{"compound": "rutile-type zirconia", "space_group": "No. 136", "method": "PBEsol", "volume [A^3/atom]": 12.6, "observed": "ZrO2 (P21/c): volume 11.73 Å³/atom (298 K, diffraction)"}
{"compound": "Bi2OSBr2", "space_group": "P-4m2", "method": "MACE-MPA-0+D3(BJ) (machine-learned potential)", "remark": "without LO-TO splitting", "top zone-centre optical mode [1/cm]": 339}
{"compound": "cubic perovskite barium ruthenate", "method": "r2SCAN", "volume [A^3/atom]": 13.0, "observed": "BaRuO3 (R-3m): volume 13.78 Å³/atom (diffraction)"}
{"compound": "trigonal In₂GaAl₃N₆ (indium gallium aluminum nitride)", "space_group": "No. 156", "method": "PBEsol+D3(BJ)", "harmonic mean of the directional hole effective masses [m₀]": 0.513}
{"compound": "orthorhombic Cr₃GaB₄ (chromium gallium boride)", "space_group": "No. 47", "method": "LDA", "density of electronic states g(E) within roughly 0.2 eV on either side of the Fermi level [states/eV per atom]": 0.554}
{"compound": "tetragonal Re-Ag-Al compound Re₂AgAl", "space_group": "No. 123", "method": "r2SCAN+rVV10", "density of electronic states g(E) within roughly 0.2 eV on either side of the Fermi level [states/eV per atom]": 0.898, "⟨vF⟩ [10⁵ m/s]": 4.226}
{"compound": "rhombohedral In₂Al₃P₃As₂", "space_group": "No. 160", "system": "+2.4% biaxial strain parallel to (0001)", "method": "PBEsol", "me* [m₀]": 0.10}
{"compound": "β-silicon nitride", "system": "(11-20) plane strained biaxially by +3%, remaining dimensions unchanged", "method": "GFN1-xTB (tight binding)", "me* [m₀]": 1.37, "observed": "Si3N4 (amorphous): electron mass 0.5 m_e (film, approximate value)"}
{"compound": "monoclinic ZrGe₄SiN₈", "space_group": "No. 12", "method": "PET-OMat-S (machine-learned potential)", "remark": "without LO-TO splitting", "top zone-centre optical mode [1/cm]": 815}
{"compound": "orthorhombic Sc-Hf-Nb compound ScHf₂Nb", "space_group": "No. 25", "system": "+1.5% biaxial strain parallel to (001)", "method": "PBE", "longest Hf–neighbour distance in the first coordination sphere [Å]": 3.247, "strain perpendicular to the (001) plane [%]": -1.334}
{"compound": "orthorhombic Ru-Co-Ni compound Ru₂CoNi", "space_group": "No. 47", "method": "PBEsol", "magnetization M [μB per atom]": 0.34}
{"compound": "orthorhombic BiNbSe₄ (bismuth niobium selenide)", "space_group": "No. 65", "method": "PET-MAD-S 1.6 (machine-learned potential)", "heat of formation [eV per atom]": -0.43}
{"compound": "trigonal InAl₂N₃ (indium aluminum nitride)", "space_group": "No. 156", "system": "uniaxial ε_[11-20] = +3%, ε⊥ = 0", "method": "PET-OMat-S (machine-learned potential)", "total energy per atom referenced to zero strain [meV atom⁻¹]": 9.803, "uniaxial stress (tension positive) [GPa]": 8.216}
{"compound": "orthorhombic Sc₂InAl₂N₅ (scandium indium aluminum nitride)", "space_group": "No. 44", "system": "ordered, space group Imm2, 37% unlike pairs", "method": "HSE06", "computed band gap [eV]": 2.55}
{"compound": "hexagonal SnMoS₄ (tin molybdenum sulfide)", "space_group": "No. 187", "system": "+1% biaxial strain parallel to (0001)", "method": "r2SCAN", "remark": "doubtful: the gap is so narrow that the bands may be crossed or inverted", "computed minimum vertical band gap [eV]": 1.159}
{"compound": "CaZnFe4O8", "space_group": "R3m", "method": "SevenNet-0 (machine-learned potential)", "volume [A^3/atom]": 11.8}
{"compound": "trigonal GeSSe", "space_group": "No. 156", "method": "PET-OMat-S+D3(BJ) (machine-learned potential)", "GH [GPa]": 16.96, "Young's modulus (Voigt–Reuss–Hill average) [GPa]": 44.08, "elastic tensor component C11 [GPa]": 113.0, "elastic tensor component C12 [GPa]": 44.49, "elastic tensor component C13 [GPa]": 17.60, "elastic tensor component C33 [GPa]": 28.89}
{"compound": "tetragonal manganese dioxide", "space_group": "No. 102", "method": "PBE", "volume [A^3/atom]": 9.4, "observed": "MnO2 (P42/mnm): volume 9.21 Å³/atom (diffraction)"}
{"compound": "YNbO4", "space_group": "I-4m2", "method": "MACE-MPA-0 (machine-learned potential)", "remark": "without LO-TO splitting", "top zone-centre optical mode [1/cm]": 635, "observed": "YNbO4 (M fergusonite (monoclinic), C2/c): highest zone-centre phonon 815 cm⁻¹ (powder, Raman-active modes only, Raman spectroscopy)"}
{"compound": "monoclinic W₄SSe₇", "space_group": "No. 6", "method": "PBE+D3(BJ)", "mass per unit volume [g cm⁻³]": 9.344, "mean distance to the closest neighbouring atom [Å]": 2.502, "lattice parameter a [Å]": 5.649, "lattice constant b [Å]": 3.263, "unit-cell edge length c [Å]": 12.73, "β (conventional cell) [°]": 90.01}
{"compound": "orthorhombic SrCaZr₂O₆ (strontium calcium zirconium oxide)", "space_group": "No. 44", "system": "at 10 gigapascals", "method": "LDA", "frequency of the lowest Γ-point optical mode (negative values denote imaginary frequencies) [1/cm]": -74.27, "relative permittivity εr (electronic contribution, averaged over directions)": 4.681, "zero-frequency electronic refractive index (directional average)": 2.164}
{"compound": "HgFI", "space_group": "P-4m2", "method": "SevenNet-l3i5+D3(BJ) (machine-learned potential)", "remark": "without LO-TO splitting", "top zone-centre optical mode [1/cm]": 354}
{"compound": "orthorhombic W-Ru-Ir-Co compound WRuIrCo", "space_group": "No. 47", "system": "+0.75% uniaxial deformation along [100]", "method": "PBEsol", "remark": "without LO-TO splitting", "top zone-centre optical mode [1/cm]": 220}
{"compound": "FeCoF4", "space_group": "Cmmm", "method": "SevenNet-0 (machine-learned potential)", "frequency of the lowest Γ-point optical mode (negative values denote imaginary frequencies) [1/cm]": 60.97}
{"compound": "tetragonal VTaO₄ (vanadium tantalum oxide)", "space_group": "No. 119", "system": "-3% biaxial strain parallel to (110)", "method": "LAK", "density of electronic states g(E) within roughly 0.2 eV on either side of the Fermi level [states/eV per atom]": 0.065, "spin polarization around the Fermi energy [%]": 99.66, "maximum local spin moment [Bohr magnetons]": 1.869, "total energy per atom referenced to zero strain [meV atom⁻¹]": 19.66, "mean in-plane stress (negative in compression) [GPa]": -7.096}
{"compound": "trigonal Ga₂AlN₃ (gallium aluminum nitride)", "space_group": "No. 156", "system": "+1.5% uniaxial deformation along [11-20]", "method": "B3LYP", "computed minimum vertical band gap [eV]": 4.182, "observed": "Ga2AlN3 (alloy, P63mc): band gap 4.09 eV (film, photoluminescence peak)"}
{"compound": "orthorhombic PtCoSi₂ (platinum cobalt silicide)", "space_group": "No. 26", "method": "LDA", "volume [A^3/atom]": 12.9}
{"compound": "orthorhombic Ti-W compound Ti₂W₅", "space_group": "No. 69", "system": "+1.5% uniaxial deformation along [001]", "method": "PBEsol", "density of electronic states g(E) within roughly 0.2 eV on either side of the Fermi level [states/eV per atom]": 0.899, "total energy per atom referenced to zero strain [meV atom⁻¹]": 2.883, "uniaxial stress (tension positive) [GPa]": 4.115}
{"compound": "Sn2SeO3", "space_group": "R-3m", "method": "PBEsol", "frequency of the lowest Γ-point optical mode (negative values denote imaginary frequencies) [1/cm]": 65.61}
{"compound": "wurtzite magnesium oxide", "system": "+3% biaxial strain parallel to (11-20)", "method": "vdW-DF", "computed minimum vertical band gap [eV]": 3.360, "observed": "unstrained MgO (Fm-3m): band gap 7.8 eV"}
{"compound": "rhombohedral Li-Y-Pd-Mg compound LiY₃Pd₂Mg₂", "space_group": "No. 166", "method": "PET-OMat-S (machine-learned potential)", "elastic tensor component C44 [GPa]": 25.99}
{"compound": "Mn2SeTe", "space_group": "P3m1", "method": "LAK", "remark": "not the ground state", "volume [A^3/atom]": 30.3}